DFT results

- NaGeO6I in P312, under biaxial strain of -3% in the (0001) plane, other dimensions fixed: PET-OMat-S (machine-learned potential) wavenumber of the lowest-lying optical phonon at the Brillouin zone centre (negative if imaginary) 154.2 1/cm
- WRuNi2 in I-4m2: DFT (r2SCAN) product of resistivity and electron mean free path in the ab plane 11.92 10⁻¹⁶ Ω m², ρ0 × λ (∥ c) 7.738 10⁻¹⁶ Ω m²
- CaIrSn in P4/nmm, +1.5% equibiaxial strain in (001): hybrid DFT (HSE06) calculated band gap 0.00 eV
- SrMg2N2 in P-3m1, +2% equibiaxial strain in (0001): DFT (r2SCAN) strain energy 7.639 meV atom⁻¹, average in-plane stress (tensile positive) 4.203 GPa
- PdB2O4 in C2/c: r²SCAN+rVV10 mean atomic volume 8.7 Å^3/atom; vs experiment: PdB2O4 (I-42d): volume 9.24 Å³/atom (diffraction)
- Si in Ia-3: GAM mean atomic volume 17.9 Å^3/atom; vs experiment: volume 18.26 Å³/atom (diffraction)
- Ag5Sn in P-62m, -2% equibiaxial strain in (0001): DFT (r2SCAN) lattice strain Δd/d0 of the (0001) planes 1.530 %
- CoPt in P4/nmm: DFT (PBEsol) mean atomic volume 12.9 Å^3/atom; vs experiment: CoPt (P4/mmm): volume 13.34 Å³/atom (diffraction)
- MgGeP2O8 in C2/m: DFT (r2SCAN) conduction-band effective mass 0.59 m_0
- SnZnS2 in P-3m1: DFT (PBEsol) single-crystal elastic constant C44 30.76 GPa, Hill-averaged Poisson ratio 0.322, aggregate compressional wave velocity VP 4.617 km s⁻¹, transverse acoustic velocity vT in polycrystalline form 2.365 km s⁻¹, Debye temperature derived from elastic moduli 292.0 K
- NaTlBa2Br6 in R3: DFT (PBEsol) single-crystal elastic constant C33 16.65 GPa, single-crystal elastic constant C44 5.46 GPa, Hill-averaged Poisson ratio 0.385, aggregate compressional wave velocity VP 2.277 km s⁻¹, transverse acoustic velocity vT in polycrystalline form 0.984 km s⁻¹, Debye temperature derived from elastic moduli 98.05 K
- Ba2Cu2Cd2S5 in C2/m, uniaxial strain ∥ [001]: -2%: DFT (PBEsol) (remark: without LO-TO splitting) highest optical phonon frequency at Γ 303 1/cm
- SrSb2SnO6 in R3: evGW@r²SCAN calculated band gap 5.14 eV
- Si4GeSn3 in Amm2: HISS+SOC conduction-band effective mass 0.11 m_0
- Zn2HgO3 in R-3m: hybrid DFT (HSE06) conduction-band effective mass 0.26 m_0
- Rb2GaF5 in P4/mmm: PET-MAD-S 1.6 (machine-learned potential) mean atomic volume 18.6 Å^3/atom